NaAlS2 (R-3m); PET-MAD-S 1.6 (machine-learned potential) (remark: without LO-TO splitting); maximum zone-center phonon frequency (no LO-TO splitting): 448 1/cm
HfTiBS (R3m); MACE-MPA-0 (machine-learned potential); elastic stiffness c44: 88.72 GPa; Poisson's ratio (Voigt–Reuss–Hill average): 0.247; polycrystalline P-wave velocity: 5.884 km s⁻¹; speed of sound (shear waves, polycrystal): 3.409 km s⁻¹; elastic Debye temperature θ_D: 460.0 K
Ti4AsN2S (P-6m2); optB88-vdW; theoretical band gap: 0.0 eV
SrNbOsGa (F-43m); PET-MAD-S 1.6+D3(BJ) (machine-learned potential); wavenumber of the lowest-lying optical phonon at the Brillouin zone centre (negative if imaginary): 129.0 1/cm
ScNiAs (F-43m), biaxially strained by -0.5% in the (001) plane; AM05; strain energy per atom: 0.625 meV atom⁻¹; mean biaxial stress (tension positive): -1.277 GPa
Nb5VMo2 (C2); LDA; DOS near E_F (about ±0.4 eV): 1.047 states/eV per atom
LiAgIn2S4 (I-4); GAM (remark: without LO-TO splitting); maximum zone-center phonon frequency (no LO-TO splitting): 303 1/cm
LaAl3 (Pmmn); HSE06; DOS near E_F (about ±0.2 eV): 0.308 states/eV per atom
CaMgSn (P6_3mc); HSE06; DOS near E_F (about ±0.2 eV): 0.089 states/eV per atom
YRuIr (Imma), +1.5% biaxial strain in the (001) plane; HSE06; theoretical band gap: 0.0 eV
Y6LuScO2 (Fm-3m); PBEsol (remark: without LO-TO splitting); maximum zone-center phonon frequency (no LO-TO splitting): 315 1/cm
BaLaAg2Zn2 (P-3m1); PBEsol (remark: without LO-TO splitting); maximum zone-center phonon frequency (no LO-TO splitting): 150 1/cm
Ba2Ag5BiS6 (C2/m); PET-MAD-S 1.6+D3(BJ) (machine-learned potential); E_form: -0.9 eV atom⁻¹
Zr2Ru3In (P4/mmm); HSE06; mean atomic volume: 17 A^3/atom
Ti4C3N (Pm-3m); rev-vdW-DF2; mean atomic volume: 10 A^3/atom
SiC (Cmmm), P = 3 GPa; LDA; mean atomic volume: 14 A^3/atom [expt.: SiC (R3m) at ambient pressure: volume 10.33 Å³/atom (diffraction)]
Cd2Mg4SOTe4 (C2); LDA; average electron effective mass: 0.13 m_e
HfZrO4 (P-4m2), 1 + 1 superlattice; r2SCAN; mean atomic volume: 11 A^3/atom
ScBiO4 (P2/c); HSE06 (remark: doubtful: it includes the strain energy of another functional's geometry); E_form: -2.0 eV atom⁻¹
Pb2GeSe2Te (P3m1); LDA (remark: without LO-TO splitting); maximum zone-center phonon frequency (no LO-TO splitting): 170 1/cm
ThCl4 (I41/amd); PBEsol; static ε_r: 10
NbWC (P3m1); PBEsol+DMFT; max. long-lived d moment (PM state): 0.000 μ_B; highest instantaneous on-site magnetic moment of the d electrons: 1.681 μ_B; quasiparticle mass enhancement: 1.036
Sc3ZrO (Pm-3m); PBEsol; DOS near E_F (about ±0.2 eV): 1.343 states/eV per atom; polycrystalline shear modulus in the Voigt-Reuss-Hill approximation: 41.96 GPa; Young's modulus E in the Hill approximation: 110.0 GPa; elastic stiffness c11: 125.7 GPa; elastic stiffness c12: 81.97 GPa; elastic stiffness c44: 64.77 GPa
Sr2PdPtGe6 (Amm2); PET-OMAD-S (machine-learned potential); polycrystalline shear modulus in the Voigt-Reuss-Hill approximation: 27.89 GPa; Young's modulus E in the Hill approximation: 74.86 GPa; Poisson's ratio (Voigt–Reuss–Hill average): 0.342; polycrystalline P-wave velocity: 3.935 km s⁻¹; speed of sound (shear waves, polycrystal): 1.928 km s⁻¹; elastic Debye temperature θ_D: 236.7 K
Zr4AlAsN2 (P-6m2); PBEsol (remark: without LO-TO splitting); maximum zone-center phonon frequency (no LO-TO splitting): 504 1/cm
Cu5Ag (P-6m2); vdW-DF; E_form: 0.1 eV atom⁻¹
ScHf3O2S2 (P3m1); SevenNet-0 (machine-learned potential) (remark: doubtful: it relaxed to a cell whose proportions differ from the given one's by over 8%); mean atomic volume: 14 A^3/atom
Y2InN (P6_3/mmc); r2SCAN; DOS near E_F (about ±0.2 eV): 0.520 states/eV per atom
AuLiIn2O4 (P-6m2), at 4 GPa; HSE06; mean atomic volume: 14 A^3/atom
PdAuO2 (C2/m); r2SCAN; ⟨d⟩ from the Au site to its 2 NNs: 2.034 angstrom
FrKTiCl6 (F-43m); PBEsol; average electron effective mass: 2.37 m_e
alpha-Ta2C, biaxially strained by -0.8% in the (11-20) plane; LDA; DOS near E_F (about ±0.2 eV): 0.249 states/eV per atom; strain energy per atom: 3.211 meV atom⁻¹; mean biaxial stress (tension positive): -4.728 GPa